{"compound": "Ni3Si", "space_group": "Pm-3m", "method": "r2SCAN", "average volume per atom [Å³/atom]": 10}
{"compound": "ZnCd3Ge2Pb2As8", "space_group": "C2", "method": "PBEsol", "average volume per atom [Å³/atom]": 26}
{"compound": "Co6CuAg2Al6", "space_group": "Fmmm", "method": "PBEsol", "average volume per atom [Å³/atom]": 13}
{"compound": "CsRbPdH2", "space_group": "Cmcm", "method": "MACE-MPA-0 (machine-learned potential)", "average volume per atom [Å³/atom]": 26}
{"compound": "BaSr2Fe3O9", "space_group": "P-3m1", "method": "PBEsol", "average volume per atom [Å³/atom]": 11}
{"compound": "Pd3Pt3CoAl2", "space_group": "Cm", "method": "r2SCAN", "average volume per atom [Å³/atom]": 14}
{"compound": "ordered Ge0.5Si0.5O2", "space_group": "Pc", "method": "rigid-ion Morse (force field)", "remark": "doubtful", "average volume per atom [Å³/atom]": 18}
{"compound": "CdHg5S2Se4", "space_group": "P1", "method": "Stillinger-Weber (force field)", "average volume per atom [Å³/atom]": 27}
{"compound": "BaCeN2", "space_group": "P6_3/mmc", "method": "r2SCAN", "average volume per atom [Å³/atom]": 18}
{"compound": "Ca2Mg3Y", "space_group": "P4/mmm", "method": "r2SCAN", "average volume per atom [Å³/atom]": 30}
{"compound": "CsRbBi2H2", "space_group": "P1", "method": "PBEsol", "average volume per atom [Å³/atom]": 33}
{"compound": "NaH3O2", "space_group": "Pbca", "method": "HSE06+D3", "average volume per atom [Å³/atom]": 9}
{"compound": "ordered W2.5Mo0.5Al", "space_group": "P-4m2", "method": "PET-OMat-S (machine-learned potential)", "average volume per atom [Å³/atom]": 16}
{"compound": "Ir3RhP8", "space_group": "P1", "method": "SevenNet-l3i5 (machine-learned potential)", "average volume per atom [Å³/atom]": 15}
{"compound": "NaMnSi2O6", "space_group": "C2/c", "method": "r2SCAN+rVV10", "average volume per atom [Å³/atom]": 11, "measured": "volume = 10.60 Å³/atom (diffraction)"}
{"compound": "Ag2PbMnCl6", "space_group": "R-3", "method": "HISS", "average volume per atom [Å³/atom]": 26}